Calculated properties

Within HISS, MgPt₂Ni (P4/mmm, #123) is found to have a largest single-site spin moment (m_max) of 1.430 Bohr magnetons.
Within HISS, the VW₄Si₁₀(010) surface (Fmmm, #69) (7.8 Å thick film) (remark: doubtful: it includes the strain energy of another functional's geometry) is found to have a surface energy σ of 2.93 J m⁻².
Within DD-RSH-CAM, substitutional Zn on the Ga site (Zn(Ga)) in ordered Ga₀.₂₅Al₀.₇₅N (Cc, #9) (1 out of 4) is found to have a calculated largest E_g near the Fermi energy of 3.068 eV, a calculated energy of the lowest unoccupied state relative to the highest occupied state of 0.000 eV, a total spin moment per cell of 1 Bohr magnetons and a largest single-site spin moment (m_max) of 0.352 Bohr magnetons. Experimentally, Ga0.25Al0.75N (alloy, wurtzite, P63mc) has a band gap of 5.25 eV (film, 300 K, deep-UV photoluminescence).
Within PET-MAD-S 1.6 (machine-learned potential), WMoGe2Si2 (Amm2) is found to have an average volume per atom of 14.1 A^3/atom.
Na₂Tl₆TeBr₇ (Imm2, #44) (small pair separation) was studied in DFT-PBEsol (remark: doubtful), where its defect pairing energy (negative when pairing is favourable) equals -0.398 eV.
Within TM, PtBi2Se (R-3m) is found to have a density of states within about 0.2 eV of the Fermi energy of 0.512 states/eV per atom and a mean Fermi velocity ⟨v_F⟩ of 8.899 10⁵ m/s.
A nanosheet of PbSnSSe (Pm, #6) (1-layer slab) was studied in DFT (LDA) (remark: doubtful: it includes the strain energy of another functional's geometry), where its E_form equals -0.43 eV/atom.
the Al₅P₂As₂Sb(112̄0) surface (R3m, #160) (6.0 Å thick film) was studied in HSE12, where its electron affinity (EA) equals 4.82 eV.
Within DFT-r2SCAN, the Sc₃In₂Te₆(010) surface (C2/m, #12) (12.3 Å thick film) is found to have a work function Φ of 5.11 eV.
Within DFT-HSE06, a (100) film of Au4Cu5Zn (about 13 Å thick (on the ordered crystal's own axes), with Ag for the outermost Au) is found to have a density of states within about 0.2 eV of the Fermi energy of 0.222 states/eV per atom.
The (110) surface of NbRh2Al3 (P4/mmm) (8.3 Å film) was studied in rev-vdW-DF2, where its work function Φ equals 4.72 eV.
Within DFT-PBEsol, Fe₂S₃N (Pm, #6) is found to have a ρ of 5.309 g/cm³, an average nearest-neighbour interatomic distance of 1.988 Å, a length of lattice vector a of 4.243 Å, a unit cell dimension b of 3.161 Å, a unit-cell parameter c of 5.175 Å and a ∠(a, c) of the conventional cell of 90.43 degrees.
Within r²SCAN+SOC, the (100) surface of Cu5Ge (C2/m) (7.6 Å film) is found to have a calculated energy band gap of 0.00 eV.
Within PET-OMAD-S (machine-learned potential), NbRuCu₄ (F4̄3m, #216) is found to have a Voigt–Reuss–Hill shear modulus of 65.90 GPa, an isotropic Young's modulus in the Voigt–Reuss–Hill (VRH) scheme of 178.1 GPa, a stiffness matrix element C11 of 315.4 GPa, a stiffness matrix element C12 of 141.3 GPa, a stiffness matrix element C44 of 54.64 GPa and a Voigt-Reuss-Hill Poisson ratio ν_VRH of 0.351.
Ca₂RhPt₃Sn₄ (P4̄m2, #115) was studied in r²SCAN+D3(BJ)+SOC, where its density of states within about 0.4 eV of the Fermi energy equals 0.437 states/eV per atom.
Within DFT-PBEsol, substitutional O on the B site (O(B)) (site 1 of 5) in MgB₇ (magnesium heptaboride) (C2/m, #12) (1 out of 56) (remark: doubtful) is found to have a substitution energy of 1.18 eV.
A neutral native Te interstitial (Teᵢ) in MnTe₂ (manganese ditelluride) (Cmcm, #63) (24-atom simulation cell) was studied in DFT (LDA), where its density of states within about 0.4 eV of the Fermi energy equals 0.512 states/eV per atom, its spin polarization near the Fermi level equals 2.93 %, its total spin moment per cell equals 2.095 Bohr magnetons and its largest single-site spin moment (m_max) equals 3.215 Bohr magnetons.
A neutral vacant As site (Va(As)) (site 3 of 4) in In₇GaP₂As₆ (Pmm2, #25) (32-atom supercell, referenced to the pure elements) was studied in SOGGA (remark: doubtful: it includes the strain energy of another functional's geometry), where its defect formation enthalpy ΔH_f equals 2.47 eV.
A neutral H interstitial in KAuI4 (P21/c) (24-atom cell, from the pure elements) was studied in DFT-r2SCAN, where its defect formation enthalpy ΔH_f equals 0.74 eV.
Substitutional La on the Ba site (La(Ba)) in Ba₂Au₃AgGa₄ (C222, #21) (1 out of 6) was studied in DFT-r2SCAN, where its substitution energy equals -0.54 eV.
Substitutional Bi on the Ag site (Bi(Ag)) in RhAgF₆ (R3̄, #148) (1 out of 4) was studied in DFT-r2SCAN, where its length of lattice vector a equals 5.111 Å, its unit-cell parameter c equals 14.63 Å, its average distance from the dopant site to its 6 nearest neighbors equals 2.281 Å and its relative variation of the volume per atom equals 3.555 %.
Within DFT-HSE06, substitutional Au on the Hg site (Au(Hg)) in wurtzite-stannite Cu₂HgSiS₄ (1 out of 4) (remark: doubtful: the k-mesh, or the interpolation on it, may be too coarse) is found to have a calculated largest E_g near the Fermi energy of 1.654 eV.
K substituting for W in WAlO4 (Cmmm) (1 in 4) was studied in rMS-RPBEl (remark: doubtful: it includes the strain energy of another functional's geometry), where its substitution energy equals 4.41 eV.
Within DFT-HSE06, substitutional Pb on the In site (Pb(In)) (site 3 of 4) in In₄Al₃As₂Sb₅ (Cm, #8) (1 out of 12) (remark: doubtful) is found to have a total spin moment per cell of 0.500 Bohr magnetons and a largest single-site spin moment (m_max) of 0.057 Bohr magnetons.